DFT results

When unstrained Sb2SeTe2 (R-3m) is measured, the volume is 30.32 Å³/atom (302 K, diffraction).
Q: What does PET-OMat-S+D3(BJ) (machine-learned potential) give for tetradymite-type Sb2SeTe2 (space group R-3m) ((0001)-plane biaxial strain: +1.6%)?
A: The mean atomic volume is 30 Å³/atom.

Task: estimate the GGA-PBE result for YMnAu2Sn intermetallic (space group P42/mnm).
Answer: mean atomic volume 21 Å³/atom

In experiments on unstrained TiO2 (P42/mnm), the volume is 10.41 Å³/atom (diffraction).
Task: estimate the GGA-PBE result for TiO2(B) (space group C2/m) (+3.6% uniaxial strain along [001]).
Answer: mean atomic volume 12 Å³/atom

Task: estimate the r²SCAN result for ordered KTa0.5Nb0.5O3 (space group Fm-3m).
Answer: mean atomic volume 13 Å³/atom

Q: What does GGA-PBE give for ScAlSi2O7 (space group C2)?
A: The mean atomic volume is 11 Å³/atom.

Task: estimate the r²SCAN result for LuCuSn intermetallic (space group P63mc) ((10-10)-plane biaxial strain: -1.6%).
Answer: mean atomic volume 20 Å³/atom

Q: What does DFT-LDA give for zinc-blende gallium(III) antimonide?
A: The mean atomic volume is 28 Å³/atom.

Task: estimate the PET-OMat-S (machine-learned potential) result for YbCrMnBi2 intermetallic (space group P3m1) ((0001)-plane biaxial strain: +3%) (remark: doubtful: it relaxed to a cell whose proportions differ from the given one's by over 8%).
Answer: mean atomic volume 27 Å³/atom

Task: estimate the GGA-PBEsol result for LuBiAl2O6 (lutetium bismuth aluminum oxide) (space group P4/mmm) (under 6 GPa).
Answer: mean atomic volume 10 Å³/atom

Q: What does GGA-PBE give for ordered SnS0.5Se0.5 (space group R-3m) ((10-10)-plane biaxial strain: -3%)?
A: The mean atomic volume is 26 Å³/atom.

Q: What does PET-MAD-S 1.6+D3(BJ) (machine-learned potential) give for AlB6N7 (space group Fmm2) (under 4 GPa)?
A: The mean atomic volume is 9 Å³/atom.

Task: estimate the GGA-PBE result for Ge2HfSnO6 (space group P4/mmm).
Answer: mean atomic volume 14 Å³/atom